| formula | symmetry | system | functional | remark | result | measured |
|---|---|---|---|---|---|---|
| orthorhombic Li2Ag2Sn2Sb3As | Fmm2 | - | SevenNet-l3i5 (machine-learned potential) | - | volume 27.3 Å³/atom | - |
| Hg5S4Te | I-4m2 | - | PET-OMat-S (machine-learned potential) | - | volume 28.8 Å³/atom | - |
| cubic K2PbCuBr6 | Fm-3m | - | r²SCAN | - | formation energy -1.30 eV/atom | - |
| hexagonal TaVN2 | P-6m2 | at 12 GPa | LDA | - | volume 9.1 Å³/atom | - |
| GaAs | - | -1% biaxial strain in the (001) plane | PBEsol | without LO-TO splitting | highest zone-center phonon frequency 270 cm-1 | unstrained GaAs (F-43m): highest zone-centre phonon 269.1 cm⁻¹ (polycrystal, 295 K, micro-Raman) |
| cubic perovskite BaTiO3 | - | - | WC | - | calculated band gap 1.79 eV | band gap 3.41 eV (thermal gap from high-temperature equilibrium conductivity (above 600 C), conductivity minimum vs PO2) |
| trigonal ScAlN2 | P3m1 | - | PBE | - | density 4.149 g/cm³; mean distance to the nearest neighbour 2.135 Å; lattice constant a 3.052 Å; lattice constant c 14.88 Å; mean distance from the Al site to its 6 nearest neighbours 2.102 Å | - |
| GdNb6Sn5 | R-3m | - | PBE+U | - | volume 21.3 Å³/atom | - |
| hexagonal GaN | P63/mmc | - | GW (G₀W₀@PBE) | - | calculated band gap 2.41 eV | GaN (P63mc): band gap 3.3 eV (298 K) |
| hexagonal LaIr3Si2 | P6/mmm | at 2.5 GPa | rev-vdW-DF2 | - | density of states within about 0.2 eV of the Fermi level 0.236 states/eV per atom | - |
| rhombohedral MoSeTe | R3m | - | PBE+D3(BJ) | - | lattice constant a 3.395 Å; lattice constant c 19.73 Å; density 7.649 g/cm³; mean distance to the nearest neighbour 2.596 Å | - |
| cubic Ba2CrMnO6 | Fm-3m | - | PBE+U | - | formation energy -2.45 eV/atom | - |
| K2MnZnF6 | P4/mmm | - | PBE+U | - | largest spin moment on one atom 4.650 μB | - |
| L10 FeNi | P4/mmm | +2% biaxial strain in the (001) plane, other dimensions held | AM05 | - | net magnetic moment 1.62 μB/atom | unstrained Fe0.5Ni0.5 (alloy, Fm-3m): saturation moment per atom 1.69 μB (experimental value quoted from Swartzendruber et al.) |
| cubic Mg3CdO4 | Pm-3m | +2% biaxial strain in the (001) plane | PBE | - | hole mass (harmonic mean over directions) 0.619 m_e; energy relative to the unstrained cell 5.919 meV/atom; mean in-plane stress, positive in tension 4.273 GPa | - |
| orthorhombic B4Al2P5As | Pmm2 | - | r²SCAN | - | formation energy -0.30 eV/atom | - |
| triclinic H2SeO3 | P1 | at 4 GPa | rev-vdW-DF2 | - | hole mass (harmonic mean over directions) 1.949 m_e | - |
| trigonal HfSSe | P3m1 | - | PBE+D3(BJ) | - | shear modulus (Hill average) 22.48 GPa; Young's modulus (Hill average) 56.07 GPa; elastic constant C11 127.1 GPa; elastic constant C12 24.55 GPa; elastic constant C13 9.84 GPa | - |
| cubic AgCu2In | F-43m | at 8 GPa | r²SCAN | - | lattice constant a 6.152 Å; density 9.979 g/cm³; mean distance to the nearest neighbour 2.664 Å; shortest distance from Cu to its first shell of neighbours 2.664 Å; longest distance from Cu to its first shell of neighbours 2.664 Å; change in volume -5.777 % | - |
| orthorhombic AgCuAl | Imm2 | +3% uniaxial strain along [001] | MACE-MPA-0 (machine-learned potential) | - | energy relative to the unstrained cell 1.278 meV/atom; uniaxial stress, positive in tension 0.857 GPa | - |
| rhombohedral SrSiP | R3 | on the lattice of SrSiAs | r²SCAN | doubtful: the average over energy may be far from the value at the Fermi level itself, and can even change the other way | density of states within about 0.4 eV of the Fermi level 0.365 states/eV per atom | - |
| CdS | P63mc | - | PBE | - | hole mass (harmonic mean over directions) 0.309 m_e | CdS (wurtzite, P63mc): hole mass 0.8 m_e |
| orthorhombic Ca3GeS | Imma | -3% uniaxial strain along [010] | PBEsol | - | energy relative to the unstrained cell 4.163 meV/atom; uniaxial stress, positive in tension -1.670 GPa | - |
| BiFe2AlO6 | R3 | - | PET-OMat-S (machine-learned potential) | - | elastic constant C44 63.05 GPa; Poisson's ratio (Hill average) 0.311; longitudinal speed of sound in a polycrystal 6.133 km/s; transverse speed of sound in a polycrystal 3.210 km/s; elastic Debye temperature 474.4 K | - |
| Ga3P2N | Cc | - | PBEsol | - | hole mass (harmonic mean over directions) 0.266 m_e | - |
| orthorhombic TaNb3As2Sb2 | Pmm2 | - | PBEsol | - | volume 19.0 Å³/atom | - |
| orthorhombic FeCo2Pd | Pmm2 | - | MACE-MPA-0 (machine-learned potential) | without LO-TO splitting | highest zone-center phonon frequency 221 cm-1 | - |
| trigonal YScN2 | P3m1 | +3% uniaxial strain along [0001] | HSE06 | - | calculated band gap 0.94 eV | - |
| monoclinic In3Al3P4As2 | Cm | - | HSE06@PBE | - | calculated band gap 1.88 eV | - |
| NiAs-type CrSb | P63/mmc | spins ferromagnetic | LDA | - | density of states within about 0.4 eV of the Fermi level 0.726 states/eV per atom; spin polarisation near the Fermi level 25.64 %; largest spin moment on one atom 2.311 μB | CrSb (P63/mmc): ordered moment 2.7 μB (for Cr, 298 K, neutron diffraction) |
| perovskite KTaO3 | - | - | r²SCAN | doubtful | hole mass (harmonic mean over directions) 1.473 m_e | - |
| orthorhombic FePt2Ni | Pmmm | - | SevenNet-l3i5 (machine-learned potential) | - | bulk modulus 182 GPa | - |